First-principles data

When HoAu2 (I4/mmm) is measured, a = 3.677, c = 8.94 Å (diffraction). With SCAN, we obtain for tetragonal HoAu2 (I4/mmm) a unit-cell edge length a of 3.671 Å and a cell length c of 8.874 Å.
Measurements on Pt2Al3 (P-3m1) find a = 4.209 Å (hexagonal). With PBE, we obtain for Pt2Al3 (P-3m1) a unit-cell edge length a of 4.237 Å and a cell length c of 5.238 Å.